DFT results

| Formula | Symmetry | System | Functional | Remark | Result | expt. |
|---|---|---|---|---|---|---|
| K2Ca2AsBi | P4mm | - | GGA-PBE | doubtful | reciprocal of the direction-averaged inverse hole effective mass 1.821 m_e | - |
| Ba₂LaRuO₆ | R-3 | at p = 5 GPa | RPBE | - | net spin moment 0.30 μB per atom | - |
| FePt₂Ni₉ | P4/mmm | +2% biaxial strain parallel to (110) | LDA (VWN) | - | net spin moment 0.75 μB per atom | - |
| Cu₃CSe | Pmmm | - | DFT-LDA | - | volume 12.8 Å3/atom | - |
| antiperovskite Ca3PbO | Pm-3m | - | SevenNet-l3i5 (machine-learned potential) | - | formation enthalpy -1.56 eV atom⁻¹ | - |
| ZrSiN₂ | P4/mmm | - | GGA-PBEsol | without LO-TO splitting | highest phonon wavenumber at q = 0 (without LO–TO splitting) 539 cm-1 | - |
| Bi2O3 | R-3c | - | SevenNet-0 (machine-learned potential) | - | volume 16.7 Å3/atom | Bi2O3 (P-421c): volume 16.91 Å³/atom (diffraction) |
| niobium dioxide | I4₁/a | - | r²SCAN | - | volume 11.7 Å3/atom | - |
| SnMgO₂ | P4mm | - | r²SCAN | - | me* 0.50 m_e | - |
| Pb₂SSe | Pmm2 | - | GGA-PBE | - | formation enthalpy -0.55 eV atom⁻¹ | - |
| MgBrI | P3m1 | -1.6% [11-20] uniaxial strain | PET-MAD-S 1.6+D3(BJ) (machine-learned potential) | - | volume 29.8 Å3/atom | - |
| HgZnSSe | R3m | - | PET-OMAD-S (machine-learned potential) | - | Hill-averaged shear modulus GH 20.68 GPa; E_VRH 55.66 GPa; stiffness matrix element C11 91.80 GPa; stiffness matrix element C12 44.49 GPa; stiffness matrix element C13 41.17 GPa; stiffness matrix element C33 105.2 GPa | - |
| BaPbSn2O6 | P4/mmm | -2% uniaxial strain along [110] | SevenNet-l3i5 (machine-learned potential) | - | volume 14.2 Å3/atom | - |
| SrSnPb₂ | P4/mmm | - | r²SCAN | - | volume 30.5 Å3/atom | - |
| GeSi4 | R3m | -1% biaxial strain in the (10-10) plane | Tersoff (force field) | - | strain-induced change in total energy 2.480 meV per atom; average in-plane stress (tensile positive) -1.948 GPa | - |
| K3NaS2O8 | P-3m1 | at 10 GPa | PBE0@PBE | - | computed direct gap Eg,dir 9.407 eV | - |
| MoCrSb₄ | P2 | -3% biaxial strain parallel to (010) | GGA-PBE | - | net spin moment 0.00 μB per atom | - |
| TiSTe | - | 2D sheet, +1% uniaxial strain along the shortest lattice vector | BLYP | doubtful: the gap is so narrow that the bands may be crossed or inverted | computed direct gap Eg,dir 0.438 eV | - |
| SnGe₂Si₃N₈ | Pm | - | GGA-PBEsol | - | volume 12.0 Å3/atom | - |
| Ga₅AlN₆ | Cm | -1.5% biaxial strain parallel to (001) | PET-OMAD-S+D3(BJ) (machine-learned potential) | - | strain-induced change in total energy 5.498 meV per atom; average in-plane stress (tensile positive) -5.417 GPa | - |
| gamma-aluminium hydride | - | - | GGA-PBEsol | - | d_max from H to its first coordination shell 1.765 Å | - |
| Ti₄MoN₅ | R-3m | - | GFN1-xTB (tight binding) | - | volume 9.6 Å3/atom | - |
| BiSb₃Te₆ | R3m | +0.5% [1-100] uniaxial strain | PBE+D3(BJ) | - | cell parameter a 4.315 Å; c 59.82 Å; mass density 6.942 g/cc; mean nearest-neighbour (NN) spacing 3.049 Å; d_min(Bi–first shell) 3.060 Å; d_max from Bi to its first coordination shell 3.232 Å | - |
| MoWS4 | P-6m2 | - | DFT-LDA | - | lowest zone-center optical phonon frequency (negative if imaginary) 32.63 cm-1 | - |